Ta$_{3}$NbC$_{4}$ (Cmmm), uniaxial [010] strain of -3%; rev-vdW-DF2; volume 10.8 Å³/atom
B1 cesium chloride, uniaxial [111] strain of -1%; CHGNet 0.3.0 (machine-learned potential); volume 44.9 Å³/atom; vs measured: unstrained CsCl (Fm-3m): volume = 43.24 Å³/atom (diffraction)
rocksalt zirconium mononitride; DFT-LDA; volume 11.6 Å³/atom; vs measured: volume = 11.99 Å³/atom (diffraction)
SnSi$_{3}$C$_{4}$ (P$\bar{4}$3m); PET-MAD-S 1.6 (machine-learned potential); volume 11.7 Å³/atom